Simulation summary

Formula, Symmetry, Functional, Remark, Formation energy from the elements [eV atom⁻¹], measured
BaTl2S2Se2, Cccm, DFT (r2SCAN), -, -0.92, -
PbTl2GeBr6, "R3, no. 146", DFT (PBEsol), -, -0.87, -
L21 SnCo2Mn, -, hybrid DFT (HSE06), doubtful, -0.20, "formation enthalpy = -62.41 kJ/mol (powder, 298 K, high-temperature direct synthesis calorimetry)"
Al2V3HfC2, "P3m1, no. 156", hybrid DFT (HSE06), -, -0.61, -
MgRb2CsCl5, "Immm, no. 71", DFT (PBEsol), -, -2.02, -
Cd2Sn2STe2Se, "Pm, no. 6", vdW-DF2, -, -0.38, -
InTlRb2O4, "P2/m, no. 10", MACE-MPA-0 (machine-learned potential), -, -1.37, -
Al4V4Nb3Ta, "Pmm2, no. 25", DFT (PBEsol), -, -0.19, -
InAg2Au2, "C2/m, no. 12", DFT (PBEsol), -, -0.12, -
ZnSi3, "P-6m2, no. 187", DFT (r2SCAN), -, 0.56, -
ZnCd4Te5, "R3m, no. 160", PET-MAD-S 1.6+D3(BJ) (machine-learned potential), -, -0.54, -
Cr3V, "Immm, no. 71", DFT-LDA, doubtful: it includes the strain energy of another functional's geometry, -0.05, -
Hf4NiSi, I422, DFT (r2SCAN), -, -0.51, -
Li3SbSe4, "I-42m, no. 121", DFT (r2SCAN), -, -0.90, -
Pb3SnCaS5, "Imm2, no. 44", hybrid DFT (HSE06), -, -0.87, -
Cd3Ti4, "P6/mmm, no. 191", r2SCAN+D3(BJ), doubtful, 0.09, -
B5N2SbPAs, "Cm, no. 8", DFT (PBEsol), -, 0.02, -
AuCuY2, "Fm-3m, no. 225", OFR2, -, -0.55, -
Au5YAs, "P4/mmm, no. 123", DFT (r2SCAN), -, -0.30, -
PbS2, "I4/mcm, no. 140", hybrid DFT (HSE06), -, -0.32, -
FeCo3B2, Fmm2, WC, doubtful: it includes the strain energy of another functional's geometry, -0.30, -
MgCu2Zn2O5, R3m, DFT-LDA, doubtful: it includes the strain energy of another functional's geometry, -1.39, -
Cu2SbPS8, "C2, no. 5", HSE06+D3(BJ), -, -0.12, -
NbVC2, "Pmm2, no. 25", hybrid DFT (HSE06), -, -0.12, -